Calculated properties

With HSE06, we obtain for ordered Mg0.5Hg0.5S in Cm, no. 8 (+1% biaxial strain in the (001) plane) a distance from mercury to the furthest atom in its first coordination sphere of 2.576 angstrom and a lattice strain Δd/d0 of the (001) planes of -1.280 %. Calculations on ZnSe in P42/mnm (-0.75% biaxial strain in the (100) plane) with MACE-MPA-0 (machine-learned potential) yield a volume per atom of 25 Å^3/atom. When unstrained ZnSe (F-43m) is measured, the volume is 22.55 Å³/atom (diffraction). Calculations on RuZr5N5 in C2/m, no. 12 (+3% uniaxial strain along [100]) with r²SCAN (remark: doubtful) yield a total energy per atom referenced to zero strain of 5.930 meV atom⁻¹. Calculations on Rb2PbBr2I2 in I4/mmm, no. 139 with r²SCAN yield a c13 of 5.65 GPa, a c33 of 25.27 GPa, a c44 of 2.71 GPa, a νH of 0.324, a polycrystalline longitudinal sound velocity of 2.321 km s⁻¹ and a polycrystalline transverse sound velocity of 1.184 km s⁻¹. With HSE06, we obtain for Ag3Cu5 in Cm, no. 8 (on the lattice of Ag3Al5) a DOS near EF (about ±0.2 eV) of 0.247 states/eV per atom. Calculations on KNp2S6 in Immm, no. 71 with PBEsol+SOC yield a DOS near EF (about ±0.2 eV) of 1.217 states/eV per atom, a max. atomic spin moment ms of 3.082 μB and a highest atom-resolved orbital moment mL in absolute value of 2.347 μB. Calculations on Mo2Cr3Fe in R-3m, no. 166 with r²SCAN (remark: doubtful: a missing or small moment may come from starting with too little spin, or none) yield a volume per atom of 13 Å^3/atom. Calculations on Ba2Mg6Si2Ge in Cm, no. 8 with LDA (remark: doubtful: it includes the strain energy of another functional's geometry) yield a relative energy E_rel (reference: Amm2 ordering) of 0.060 meV atom⁻¹.